Task: estimate the PBEsol result for ordered Ga₀.₅Al₀.₅As₀.₅P₀.₅ (space group Pmm2, no. 25) (pressure: 3 GPa).
Answer: low-frequency dielectric constant 12.1

Task: estimate the r²SCAN+rVV10 result for ordered CuBr₀.₅I₀.₅ (space group R3m, no. 160).
Answer: conduction-band effective mass 0.19 m_e

Task: estimate the SevenNet-0 (machine-learned potential) result for ordered LaW₀.₅Mo₀.₅N₃ (space group Pmm2, no. 25).
Answer: atomic volume 14.5 Å³ per atom

Q: What does PBE give for rutile tin(IV) oxide (space group P4₂/mnm, no. 136) (ε_[001] = -0.75%, uniaxial)?
A: The atomic volume is 12.6 Å³ per atom.
Measurements on unstrained SnO2 (P42/mnm) find a volume of 11.92 Å³/atom (diffraction).